[DFT (PBE)] TiV4Si3 [I4/mcm]: density of electronic states g(E) within roughly 0.4 eV on either side of the Fermi level = 0.851 states/eV per atom
[DFT (PBE)] RuNi3Ge2Si2 [Pm]: density of electronic states g(E) within roughly 0.2 eV on either side of the Fermi level = 0.255 states/eV per atom
[DFT (PBEsol)] polar orthorhombic HfO2 [Pca21, orthorhombic], biaxially strained by +2.4% in the (010) plane: E_strain = 14.97 meV/atom, half-trace of the in-plane stress tensor (compression negative) = 8.920 GPa
[revPBE] W2MoO9 [P-3m1]: theoretical E_g (direct) = 0.636 eV
[GFN1-xTB (tight binding)] zinc-blende AsIn [F-43m, cubic], +3% (110) biaxial strain, out-of-plane dimension fixed: E_strain = 17.11 meV/atom, half-trace of the in-plane stress tensor (compression negative) = 3.044 GPa
[DFT (PBE)] monoclinic lanthanum palladium cobalt oxide (La4PdCoO8) [C2/m, monoclinic]: density of electronic states g(E) within roughly 0.4 eV on either side of the Fermi level = 0.305 states/eV per atom, spin polarization near the Fermi level = -55.77 %
[DFT (PBE)] trigonal Al5As5GaP [P3m1, trigonal], biaxially strained by -1.5% in the (0001) plane: out-of-plane strain ε_⊥ for the (0001) orientation = 1.180 %
[CHGNet 0.3.0 (machine-learned potential)] cubic BN, biaxially strained by -1% in the (001) plane: average volume per atom = 5.9 Å³/atom; vs expt.: unstrained BN (F-43m): volume 5.91 Å³/atom (diffraction)
[DFT (PBE)] tetragonal ordered Hf0.25Zr0.75SiS [I4mm, tetragonal] (remark: doubtful: it includes the strain energy of another functional's geometry): ΔE_f = -1.22 eV atom⁻¹
[DFT (PBE)] W2ZrN3 [Immm]: density of electronic states g(E) within roughly 0.4 eV on either side of the Fermi level = 0.521 states/eV per atom
[DFT-LDA] tetragonal vanadium molybdenum carbide (VMoC2) [P4/mmm, tetragonal]: ΔE_f = -0.22 eV atom⁻¹
[PBE+D3(BJ)] orthorhombic ordered W0.5Mo0.5S0.5Se1.5 [Pmn21, orthorhombic], +1% (010) biaxial strain, out-of-plane dimension fixed: mean nearest-neighbor separation = 2.494 Å, shortest W–X distance (X in the first shell) = 2.531 Å, maximum first-shell W–neighbour separation r_max = 2.536 Å